Calculated properties

As2 B2 In2 P1 Sb1 in C2
functional: DFT (PBE)
density: 5.514 g/cm³
mean distance to the nearest neighbour: 2.221 Å
lattice constant a: 11.65 Å
lattice constant b: 5.662 Å
lattice constant c: 5.678 Å
β of the conventional cell: 117.0 °

As2 Ga1 In3 Sb2 in P3m1
functional: DFT (PBEsol)
density: 5.588 g/cm³
mean distance to the nearest neighbour: 2.653 Å
lattice constant a: 4.375 Å
lattice constant c: 14.48 Å
mean distance from the In site to its 4 nearest neighbours: 2.718 Å

Si4 Ti1 W2 Zr1 in Pmm2
functional: DFT-LDA
density: 8.522 g/cm³
mean distance to the nearest neighbour: 2.568 Å
lattice constant a: 2.967 Å
lattice constant b: 7.949 Å
lattice constant c: 5.114 Å
mean distance from the Zr site to its 12 nearest neighbours: 2.841 Å

Ag1 Li3 in Fm$\bar{3}$m, (001) plane strained biaxially by +0.8%
functional: DFT (PBEsol)
density: 3.300 g/cm³
mean distance to the nearest neighbour: 2.760 Å
shortest distance from Ag to its first shell of neighbours: 2.760 Å
longest distance from Ag to its first shell of neighbours: 2.760 Å
strain normal to the (001) plane: -1.269 %

Na3ScF2Cl4 in I4/mmm
functional: r2SCAN meta-GGA
density: 1.637 g/cm³
mean distance to the nearest neighbour: 2.347 Å
lattice constant a: 8.584 Å
lattice constant c: 8.087 Å
mean distance from the Cl site to its 3 nearest neighbours: 2.631 Å

Fe1 Mn1 Ni4 Pd2 in P$\bar{4}$m2
functional: DFT (PBE)
density: 9.234 g/cm³
mean distance to the nearest neighbour: 2.590 Å
lattice constant a: 3.685 Å
lattice constant c: 7.396 Å
mean distance from the Pd site to its 12 nearest neighbours: 2.609 Å

Ti1 W1 in Pm$\bar{3}$m
functional: r2SCAN meta-GGA
density: 12.09 g/cm³
mean distance to the nearest neighbour: 2.744 Å
lattice constant a: 3.169 Å
shortest distance from W to another atom: 2.744 Å

YTaC2 in R-3m
functional: DFT (PBEsol)
density: 9.502 g/cm³
mean distance to the nearest neighbour: 2.294 Å
lattice constant a: 3.271 Å
lattice constant c: 16.63 Å
mean distance from the Ta site to its 6 nearest neighbours: 2.240 Å

K2SeBr6 in Fm-3m, +2.25% biaxial strain in the (001) plane
functional: DFT (PBEsol)
density: 3.744 g/cm³
mean distance to the nearest neighbour: 2.809 Å
shortest distance from K to its first shell of neighbours: 3.655 Å
longest distance from K to its first shell of neighbours: 3.742 Å
strain normal to the (001) plane: -2.572 %

As1 Cd1 Cl1 Zn1 in R3m
functional: PBE+D3(BJ)
density: 4.447 g/cm³
mean distance to the nearest neighbour: 2.485 Å
lattice constant a: 4.383 Å
lattice constant c: 19.41 Å
mean distance from the Cl site to its 3 nearest neighbours: 2.689 Å

silver selenide (Ag$_{2}$Se) in Fm$\bar{3}$m, (001) plane strained biaxially by +2.4%
functional: DFT (PBE)
density: 7.290 g/cm³
mean distance to the nearest neighbour: 2.796 Å
shortest distance from Ag to its first shell of neighbours: 2.796 Å
longest distance from Ag to its first shell of neighbours: 2.796 Å
strain normal to the (001) plane: -4.175 %
experiment: unstrained Ag2Se (P212121): density 8 g/cm³

N2 Ti1 W3 in Imm2
functional: r2SCAN meta-GGA
density: 14.47 g/cm³
mean distance to the nearest neighbour: 2.116 Å
lattice constant a: 4.258 Å
lattice constant b: 4.260 Å
lattice constant c: 7.935 Å
mean distance from the W site to its 3 nearest neighbours: 2.133 Å

Ga1 Ge1 S4 Sb1 in I$\bar{4}$m2
functional: DFT (PBE)
density: 4.298 g/cm³
mean distance to the nearest neighbour: 2.507 Å
lattice constant a: 5.392 Å
lattice constant c: 10.43 Å
mean distance from the Ga site to its 6 nearest neighbours: 2.600 Å

L10 PtPd
functional: r2SCAN meta-GGA
density: 16.57 g/cm³
mean distance to the nearest neighbour: 2.774 Å

Hf1 O8 Si3 in R3m
functional: DFT (PBEsol)
density: 2.731 g/cm³
mean distance to the nearest neighbour: 1.639 Å
lattice constant a: 5.440 Å
lattice constant c: 27.81 Å
mean distance from the Hf site to its 4 nearest neighbours: 1.900 Å

Cd2 Mg5 O7 in R$\bar{3}$m
functional: DFT (PBEsol)
density: 5.231 g/cm³
mean distance to the nearest neighbour: 2.150 Å
lattice constant a: 3.067 Å
lattice constant c: 53.58 Å
mean distance from the Cd site to its 6 nearest neighbours: 2.328 Å

zinc-blende InSb in F-43m
functional: r2SCAN meta-GGA
density: 5.571 g/cm³
mean distance to the nearest neighbour: 2.840 Å
lattice constant a: 6.558 Å
mean distance from the In site to its 4 nearest neighbours: 2.840 Å
experiment: density 5.775 g/cm³ (298 K), a = 6.479 Å (zincblende)

Bi2 Pb1 S2 Te2 in I$\bar{4}$m2
functional: DFT (PBE)
density: 7.116 g/cm³
mean distance to the nearest neighbour: 2.953 Å
lattice constant a: 6.189 Å
lattice constant c: 11.51 Å
mean distance from the Pb site to its 6 nearest neighbours: 3.055 Å
experiment: Bi2 Pb1 S2 Te2 (aleksite, P-3m1): density 7.59 g/cm³ (calculated from X-ray cell)

Ag3NbS4 in P-43m
functional: DFT (PBE)
density: 4.011 g/cm³
mean distance to the nearest neighbour: 2.424 Å
lattice constant a: 6.087 Å
mean distance from the Ag site to its 4 nearest neighbours: 2.554 Å

Al2 Au3 Cu2 Sn2 in P3m1
functional: DFT (PBEsol)
density: 10.21 g/cm³
mean distance to the nearest neighbour: 2.615 Å
lattice constant a: 4.250 Å
lattice constant c: 10.49 Å
mean distance from the Sn site to its 14 nearest neighbours: 3.403 Å

As3 In4 P1 in Fmm2
functional: DFT-LDA
density: 5.594 g/cm³
mean distance to the nearest neighbour: 2.557 Å

Cu6 S5 Te1 in P3m1
functional: DFT (PBE)
density: 4.885 g/cm³
mean distance to the nearest neighbour: 2.282 Å
lattice constant a: 3.676 Å
lattice constant c: 19.44 Å
mean distance from the Cu site to its 4 nearest neighbours: 2.322 Å

gamma′-tetracobalt nitride
functional: DFT (PBEsol)
density: 8.393 g/cm³
mean distance to the nearest neighbour: 1.987 Å
lattice constant a: 3.669 Å
mean distance from the Co site to its first shell of neighbours: 2.341 Å
experiment: a = 3.738 Å

Al8 S2 Se3 Te3 in P3m1
functional: PBE+D3(BJ)
density: 3.614 g/cm³
mean distance to the nearest neighbour: 2.495 Å
lattice constant a: 3.813 Å
lattice constant c: 32.83 Å
mean distance from the Al site to its 4 nearest neighbours: 2.519 Å

tungsten trisulfide (WS$_{3}$) in P4/ncc
functional: DFT (PBEsol)
density: 4.822 g/cm³
mean distance to the nearest neighbour: 2.195 Å
lattice constant a: 5.790 Å
lattice constant c: 11.51 Å
mean distance from the S site to its first shell of neighbours: 2.263 Å

copper(I) telluride (Cu$_{2}$Te) in C2/c
functional: DFT (PBE)
density: 5.657 g/cm³
mean distance to the nearest neighbour: 2.510 Å
lattice constant a: 4.540 Å
lattice constant b: 7.788 Å
lattice constant c: 8.458 Å
β of the conventional cell: 90.53 °
experiment: Cu2Te (hexagonal, P6/mmm): density 7.41 g/cm³ (calculated density)

Heusler FeCo$_{2}$Ge
functional: DFT (PBEsol)
density: 8.998 g/cm³
mean distance to the nearest neighbour: 2.453 Å
lattice constant a: 5.666 Å
mean distance from the Ge site to its 8 nearest neighbours: 2.453 Å
experiment: a = 5.738 Å (Heusler)

Mo3 Si8 Zr1 in C222
functional: DFT (PBEsol)
density: 5.976 g/cm³
mean distance to the nearest neighbour: 2.543 Å
lattice constant a: 4.682 Å
lattice constant b: 8.673 Å
lattice constant c: 8.262 Å
mean distance from the Mo site to its first shell of neighbours: 2.778 Å

silver antimony selenide (AgSbSe$_{2}$) in P3m1
functional: DFT (PBEsol)
density: 5.563 g/cm³
mean distance to the nearest neighbour: 2.601 Å
lattice constant a: 4.680 Å
lattice constant c: 6.100 Å
mean distance from the Ag site to its 4 nearest neighbours: 2.716 Å
experiment: AgSbSe2 (halite, Fm-3m): density 6.6 g/cm³

Br1 Cs2 I1 in Fm$\bar{3}$m
functional: DFT (PBEsol)
density: 4.622 g/cm³
mean distance to the nearest neighbour: 3.806 Å
lattice constant a: 8.790 Å
mean distance from the I site to its 8 nearest neighbours: 3.806 Å

Cl1 H2 Na2 Sb1 in Pm, at 4 GPa
functional: DFT (PBE)
density: 3.134 g/cm³
mean distance to the nearest neighbour: 2.115 Å
shortest distance from Na to its first shell of neighbours: 2.245 Å
longest distance from Na to its first shell of neighbours: 3.184 Å
change in volume: -22.27 %

Co4 Ni3 in I4/mmm
functional: DFT (PBEsol)
density: 9.423 g/cm³
mean distance to the nearest neighbour: 2.438 Å
lattice constant a: 2.443 Å
lattice constant c: 24.31 Å
mean distance from the Co site to its 12 nearest neighbours: 2.443 Å